B3LYP predicts that Hg3Se2Br2 (C2/m) (remark: it relaxed far from the starting structure) has a calculated band-gap energy of 2.73 eV. In the lab, it shows a band gap of 2.22 eV (direct). r2SCANh predicts that crednerite MnCuO2 has a calculated band-gap energy of 1.69 eV. HSEsol predicts that GdN (Fm-3m) has a calculated band-gap energy of 0.00 eV. Experimentally, GdN (Fm-3m) has a band gap of 0.95 eV (film, 95 nm, optical absorption). r2SCAN+U gives B1 SmTe (4f electrons not frozen in the core) a calculated band-gap energy of 1.04 eV. When SmTe (Fm-3m) is measured, the band gap is 0.63 eV.